DFT results

With optB88-vdW, we obtain for PdCuTe4 [P2/m] a DOS within ~0.4 eV of EF of 0.531 states/eV per atom.
Calculations on a neutral Ca self-interstitial (Ca(i)) in Ca2IrO4 [Cmmm] (28-atom cell) with r2SCAN yield a DOS within ~0.4 eV of EF of 0.379 states/eV per atom.
Calculations on MgAgCl3 [R-3] with HSE06 yield a computed direct gap Eg,dir of 4.651 eV.
With r2SCAN, we obtain for Cr3Si-type Ta3Pt a DOS within ~0.4 eV of EF of 0.949 states/eV per atom.
With EAM (force field), we obtain for Ag2Au6Al [Immm] (remark: doubtful: the cell and its end members may not have kept one structure) a formation energy referenced to the I4/mmm phases of Ag8Al and Au8Al of -5.853 meV/atom.
Calculations on Y3C(11-20) surface [R-3m] (8.9 Å film) with r2SCAN+SOC yield a work function Φ of 2.95 eV.
With SevenNet-l3i5 (machine-learned potential), we obtain for Sc6InN7 [I4/mmm] a B0 of 193 GPa.
Calculations on the (11-20) surface of NaGaSi [P63/mmc] (4.1 Å film) with r2SCAN+D3(BJ) yield a surface formation energy of 1.00 J m-2.
Calculations on 2H-SiC [P63mc] with HSE06 yield a mean atomic volume of 10.3 A^3/atom. Measurements on it find a volume of 10.34 Å³/atom (diffraction).
Calculations on a neutral S vacancy (site 3 of 4) in ZrSn4S4Se6 [P3m1] (45-atom cell, from the pure elements) with r2SCAN+D3(BJ) yield a ΔEf of 1.76 eV.
Calculations on RuCo2Pt2Al5 [Amm2] with HSE06 yield a computed electronic band gap of 0.00 eV.
With SG4, we obtain for Ga2NAs [Cm] a DOS within ~0.4 eV of EF of 0.094 states/eV per atom.
Calculations on La5GaSe4(100) surface [I4/m] (19.2 Å film) with PBEsol yield a work function Φ of 2.66 eV.
Calculations on Sr2GaSbP(010) surface [P21/m] (4.4 Å film) with r2SCAN yield a surface formation energy of 0.66 J m-2.
With PBEsol+SOC, we obtain for PtNi8 [I4/mmm] a magnetization M of 0.59 μB per atom.
With HSE06, we obtain for Ti5CuNi2 [I4/mmm] (remark: doubtful: the average over energy may be far from the value at the Fermi level itself, and can even change the other way) a DOS within ~0.4 eV of EF of 0.989 states/eV per atom.
With HSE12, we obtain for the (11-20) surface of LiAuH2 [R-3m] (11.0 Å film) (remark: doubtful: the k-points may have missed a band edge, or a crossing of bands) an EA of 3.50 eV.
With PBEsol, we obtain for ordered Sn0.8Ge0.2Se(110) surface [I4] (13.1 Å film) a computed electronic band gap of 0.52 eV.
Calculations on the (110) surface of RbClF [I4/mmm] (8.4 Å film) with HSE06 yield a computed direct gap Eg,dir of 4.986 eV.
With r2SCAN+SOC, we obtain for substitutional S on the Te site (S(Te)) (4-fold site) in Sc3Te4 [Pbam] (1 in 16) a DOS within ~0.4 eV of EF of 0.388 states/eV per atom.
Calculations on LiFeO3 [P1] with GAM (remark: not the ground state) yield a largest single-site spin moment (m_max) of 2.497 Bohr magnetons.
Calculations on Al2TeSe4(101) surface [I4/m] (9.7 Å film) with PBEsol yield a computed electronic band gap of 1.48 eV.
With r2SCAN, we obtain for NaCl-type InSe an a of 5.861 Å.
With r2SCAN, we obtain for Sr3Ta4O12 [Im-3] an a of 7.988 Å.
Calculations on a neutral Ta-on-Pt antisite defect (Ta(Pt)) (site 2 of 3) in TaRh6Pt5 [Cmmm] (36-atom cell) with r2SCAN yield a DOS within ~0.4 eV of EF of 0.989 states/eV per atom.
With PBEsol, we obtain for La3CoGa3Ge2(10-10) surface [P-62m] (6.2 Å film) a work function Φ of 3.28 eV.
Calculations on substitutional Pd on the Ni site (Pd(Ni)) in Zr2Pt3NiSi4 [P-4m2] (1 in 4) with PBEsol yield a substitution energy of 0.13 eV.
With r2SCAN, we obtain for In2GeTe(110) surface [I-42d] (9.0 Å film) a computed electronic band gap of 1.05 eV.
With r2SCAN, we obtain for Rh substituting for Ti in Ba2TiO4 [P21/c] (1 in 4) a M_tot per cell of 1 Bohr magnetons and a largest single-site spin moment (m_max) of 0.556 Bohr magnetons.
Calculations on substitutional Sb on the Ta site (Sb(Ta)) in AlB2-type TaB2 [P6/mmm] (6.25% Sb) with r2SCAN yield an a of 3.094 Å, a c lattice constant of 3.365 Å, an average of the 12 shortest interatomic distances from the doping site of 2.496 Å and a change in average atomic volume of 2.006 %.
With r2SCAN, we obtain for a neutral Fe-on-Cr antisite defect (Fe(Cr)) in Cr2FeGaN [P4/mmm] (30-atom cell) (remark: doubtful: the cell may not be fully relaxed) a largest host-atom relaxation distance of 0.220 Å.
Calculations on a neutral Hf-on-vanadium antisite defect (Hf(V)) in a sheet of HfTiV2Se8 (36-atom cell, from the pure elements) with PET-OMat-S (machine-learned potential) yield a ΔEf of -1.87 eV.